DFT results

[BEEF-vdW] NbRh in P4/mmm, #123, +0.8% biaxial strain parallel to (100) (remark: without LO-TO splitting): highest Γ-point phonon frequency = 208 cm⁻¹
[SOGGA11] CaRuSi2 in P4/mmm (remark: without LO-TO splitting): highest Γ-point phonon frequency = 358 cm⁻¹
[r²SCAN] Cd2Hg2SeS2Te in Pm (remark: without LO-TO splitting): highest Γ-point phonon frequency = 259 cm⁻¹
[r²SCAN] AgMg₂AlSe₄ in I4̄2m, #121 (remark: without LO-TO splitting): highest Γ-point phonon frequency = 357 cm⁻¹
[PBEsol] P₃O₄Br in P4/mmm, #123 (remark: without LO-TO splitting): highest Γ-point phonon frequency = 587 cm⁻¹
[PBEsol] SrSn₃S₄ in R3̄m, #166 (remark: without LO-TO splitting): highest Γ-point phonon frequency = 249 cm⁻¹
[PBEsol] Mn₂Fe₃ in Fmmm, #69, pressurized to 12 GPa (remark: without LO-TO splitting): highest Γ-point phonon frequency = 346 cm⁻¹
[PET-MAD-S 1.6+D3(BJ) (machine-learned potential)] HgTe in F-43m, +2.4% biaxial strain in the (001) plane, other dimensions held (remark: without LO-TO splitting): highest Γ-point phonon frequency = 95 cm⁻¹; vs experiment: HgTe (zinc blende, F-43m): highest zone-centre phonon = 116 cm⁻¹ (film, 1.5 K, resonant Raman scattering)